Computed values

rev-vdW-DF2 predicts that AlN in P-6m2 has an elastic constant C33 of 38.46 GPa and an elastic constant C44 of 35.84 GPa.
DFT (PBE) gives trigonal Al₃PNSb in P3m1, trigonal an elastic constant C33 of 163.2 GPa, an elastic constant C44 of 22.22 GPa, a νH of 0.349, an aggregate compressional wave velocity VP of 5.366 km/s, a vt (polycrystal) of 2.586 km/s and a θD from the mean sound velocity of 321.9 K.
DFT (PBEsol) gives tetragonal MgKP in P4/nmm, tetragonal an elastic constant C33 of 47.70 GPa, an elastic constant C44 of 15.49 GPa, a νH of 0.228, an aggregate compressional wave velocity VP of 5.369 km/s, a vt (polycrystal) of 3.186 km/s and a θD from the mean sound velocity of 362.0 K.
DFT-LDA predicts that tetragonal Li₂KBN₂ in I4/mmm, tetragonal has an elastic constant C33 of 109.2 GPa and an elastic constant C44 of 19.35 GPa.
DFT (PBEsol) gives wurtzite MgTe in P6₃mc, hexagonal an elastic constant C33 of 56.26 GPa, an elastic constant C44 of 9.82 GPa, a νH of 0.361, an aggregate compressional wave velocity VP of 3.682 km/s, a vt (polycrystal) of 1.716 km/s and a θD from the mean sound velocity of 178.7 K.
DFT (PBEsol) gives GeSi3 in P-4m2 an elastic constant C33 of 145.9 GPa and an elastic constant C44 of 71.58 GPa.
DFT (PBE) predicts that trigonal Cd₂CaAs₂ in P3̄m1, trigonal has an elastic constant C33 of 78.63 GPa, an elastic constant C44 of 25.77 GPa, a νH of 0.256, an aggregate compressional wave velocity VP of 3.990 km/s, a vt (polycrystal) of 2.284 km/s and a θD from the mean sound velocity of 259.1 K.
PBE+D3 gives InGaSe2 in R3m an elastic constant C33 of 40.59 GPa, an elastic constant C44 of 11.09 GPa and a νH of 0.252.
r2SCAN meta-GGA predicts that trigonal AlGaPSb in P3m1, trigonal has an elastic constant C33 of 154.5 GPa, an elastic constant C44 of 32.88 GPa, a νH of 0.247, an empirically predicted hardness HV of 6.306 GPa, an aggregate compressional wave velocity VP of 5.417 km/s and a vt (polycrystal) of 3.139 km/s.
DFT (PBEsol) gives trigonal GaScYN₃ in P3m1, trigonal an elastic constant C33 of 378.1 GPa, an elastic constant C44 of 79.24 GPa, a νH of 0.319, an aggregate compressional wave velocity VP of 7.175 km/s, a vt (polycrystal) of 3.697 km/s and a θD from the mean sound velocity of 544.5 K.
PBE+D3 predicts that 2H-ZnS has an elastic constant C33 of 151.1 GPa and an elastic constant C44 of 28.39 GPa. As measured, ZnS (P63mc) has a C33 of 140 GPa (single crystal, ultrasonic) and a C44 of 28.6 GPa.
DFT (PBEsol) gives beta-Mg₃As₂ in P3̄m1, trigonal an elastic constant C33 of 94.40 GPa, an elastic constant C44 of 27.50 GPa, a νH of 0.300, an aggregate compressional wave velocity VP of 5.104 km/s, a vt (polycrystal) of 2.728 km/s and a θD from the mean sound velocity of 328.8 K.
PBE+D3(BJ) predicts that trigonal Ga₄Te₂SeS in P3m1, trigonal has an elastic constant C33 of 33.86 GPa, an elastic constant C44 of 9.93 GPa and a νH of 0.254.
rVV10 predicts that trigonal AlCaSiH in P3m1, trigonal has an elastic constant C33 of 62.30 GPa, an elastic constant C44 of 34.36 GPa, a νH of 0.213, an aggregate compressional wave velocity VP of 6.803 km/s, a vt (polycrystal) of 4.106 km/s and a θD from the mean sound velocity of 519.5 K.
DFT-LDA gives tetragonal ordered KBr₀.₅I₀.₅ in P4/mmm, tetragonal an elastic constant C33 of 52.08 GPa and an elastic constant C44 of 7.79 GPa.
r2SCAN meta-GGA gives tetragonal ordered AlP₀.₅As₀.₅ in P4̄m2, tetragonal an elastic constant C33 of 126.0 GPa, an elastic constant C44 of 62.16 GPa, a νH of 0.257, an empirically predicted hardness HV of 7.282 GPa, an aggregate compressional wave velocity VP of 6.939 km/s and a vt (polycrystal) of 3.969 km/s.
PBE+D3 gives tetragonal ordered RbI₀.₅Br₀.₅ in P4/mmm, tetragonal (lattice fixed to that of Cs₂IBr) an elastic constant C33 of 21.80 GPa and an elastic constant C44 of 2.33 GPa.
DFT (PBEsol) predicts that trigonal CSi₅ in P3m1, trigonal has an elastic constant C33 of 266.4 GPa, an elastic constant C44 of 55.29 GPa, a νH of 0.265, an empirically predicted hardness HV of 8.593 GPa, an aggregate compressional wave velocity VP of 8.361 km/s and a vt (polycrystal) of 4.726 km/s.
DFT (PBE) gives tetragonal ZrSiO in P4/nmm, tetragonal an elastic constant C33 of 403.4 GPa, an elastic constant C44 of 94.83 GPa, a νH of 0.234, an aggregate compressional wave velocity VP of 7.584 km/s, a vt (polycrystal) of 4.466 km/s and a θD from the mean sound velocity of 620.4 K.
DFT-LDA predicts that trigonal ordered Ga₀.₅Al₀.₅P in P3m1, trigonal has an elastic constant C33 of 191.3 GPa, an elastic constant C44 of 41.20 GPa, a νH of 0.259, an empirically predicted hardness HV of 7.735 GPa, an aggregate compressional wave velocity VP of 6.892 km/s and a vt (polycrystal) of 3.931 km/s.
DFT-LDA gives trigonal K₂BaS₂ in P3̄m1, trigonal an elastic constant C33 of 43.12 GPa, an elastic constant C44 of 19.42 GPa, a νH of 0.300, an aggregate compressional wave velocity VP of 4.292 km/s, a vt (polycrystal) of 2.295 km/s and a θD from the mean sound velocity of 244.5 K.
TPSS predicts that hexagonal RuLiN in P6₃mc, hexagonal has an elastic constant C33 of 85.86 GPa, an elastic constant C44 of 21.11 GPa, a νH of 0.363, an aggregate compressional wave velocity VP of 5.181 km/s, a vt (polycrystal) of 2.404 km/s and a θD from the mean sound velocity of 345.6 K.
DFT (PBEsol) gives Sc3GaH12 in R-3m an elastic constant C33 of 66.12 GPa, an elastic constant C44 of 1.74 GPa, a νH of 0.358, an aggregate compressional wave velocity VP of 4.982 km/s, a vt (polycrystal) of 2.345 km/s and a θD from the mean sound velocity of 312.8 K.
DFT (PBEsol) predicts that GaBNP in P3m1 has an elastic constant C33 of 440.9 GPa, an elastic constant C44 of 85.28 GPa, a νH of 0.210, an empirically predicted hardness HV of 18.12 GPa, an aggregate compressional wave velocity VP of 8.569 km/s and a vt (polycrystal) of 5.192 km/s.
r2SCAN meta-GGA predicts that AlIn3AsSb3 in R3m has an elastic constant C33 of 95.17 GPa, an elastic constant C44 of 22.69 GPa, a νH of 0.277, an empirically predicted hardness HV of 3.930 GPa, an aggregate compressional wave velocity VP of 3.995 km/s and a vt (polycrystal) of 2.219 km/s.
DFT-LDA predicts that rhombohedral AlGa₂InO₆ in R3, rhombohedral has an elastic constant C33 of 334.9 GPa, an elastic constant C44 of 85.59 GPa, a νH of 0.310, an aggregate compressional wave velocity VP of 7.444 km/s, a vt (polycrystal) of 3.908 km/s and a θD from the mean sound velocity of 606.2 K.
DFT (PBEsol) predicts that trigonal ordered CdSe₀.₅Te₀.₅ in P3m1, trigonal has an elastic constant C33 of 75.39 GPa, an elastic constant C44 of 11.77 GPa, a νH of 0.360, an aggregate compressional wave velocity VP of 3.336 km/s, a vt (polycrystal) of 1.559 km/s and a θD from the mean sound velocity of 166.2 K.
r2SCAN meta-GGA gives rhombohedral BiLiTe₂ in R3̄m, rhombohedral an elastic constant C33 of 48.63 GPa, an elastic constant C44 of 16.65 GPa, a νH of 0.252, an aggregate compressional wave velocity VP of 2.959 km/s, a vt (polycrystal) of 1.703 km/s and a θD from the mean sound velocity of 181.4 K.
GFN1-xTB (tight binding) predicts that trigonal GeC in P3m1, trigonal has an elastic constant C33 of 350.5 GPa, an elastic constant C44 of 94.12 GPa, a νH of 0.223, an empirically predicted hardness HV of 16.41 GPa, an aggregate compressional wave velocity VP of 7.343 km/s and a vt (polycrystal) of 4.383 km/s.
DFT (PBEsol) gives trigonal TiSiC₂ in P3m1, trigonal an elastic constant C33 of 361.3 GPa, an elastic constant C44 of 45.40 GPa, a νH of 0.316, an aggregate compressional wave velocity VP of 9.127 km/s, a vt (polycrystal) of 4.738 km/s and a θD from the mean sound velocity of 698.1 K.
rev-vdW-DF2 predicts that 2H-WS2 in P63/mmc has an elastic constant C33 of 52.25 GPa, an elastic constant C44 of 17.45 GPa and a νH of 0.206.
DFT (PBE) predicts that hexagonal HfN in P6₃/mmc, hexagonal has an elastic constant C33 of 562.3 GPa, an elastic constant C44 of 134.5 GPa, a νH of 0.230, an aggregate compressional wave velocity VP of 5.993 km/s, a vt (polycrystal) of 3.550 km/s and a θD from the mean sound velocity of 517.1 K. Experiment gives HfN (B1, Fm-3m) a Debye temperature of 421 K (calorimetric, computed per mole of metal atoms only, low-temperature specific heat). Experiment gives HfN (cubic, Fm-3m) a Poisson's ratio of 0.25.